First-principles data

Li4RbCsP2 (space group Pmm2); rVV10+SOC; volume 24.2 Å³/atom
Ge2S3Te (space group P3m1); r2SCAN+rVV10; volume 21.8 Å³/atom
PbSn2Si5 (space group P-42m), [001] axis strained uniaxially by -2.25%; GGA-PBEsol; volume 25.3 Å³/atom
ZnBeSe2 (space group R-3m); HISS; volume 16.6 Å³/atom
Sr5Mg (space group P-62m); mBEEF; volume 50.9 Å³/atom
CuHg2InSe4 (space group I-42m); N12; volume 26.8 Å³/atom
RhSbSe (space group P213), at p = 10 GPa; LDA; volume 18.0 Å³/atom
Pb2GeSn (space group P3m1), -2.4% biaxial strain in the (0001) plane; GGA-PBEsol; volume 33.6 Å³/atom
PtTeClF (space group P-1); vdW-DF-cx; volume 20.5 Å³/atom
SnS2 (space group P21); rev-vdW-DF2; volume 29.0 Å³/atom
CuIrMg4Ge2 (space group P-6m2); HSE; volume 17.3 Å³/atom
Cu3N (space group Pm-3m); LAK; volume 14.4 Å³/atom [observed: volume = 13.87 Å³/atom (diffraction)]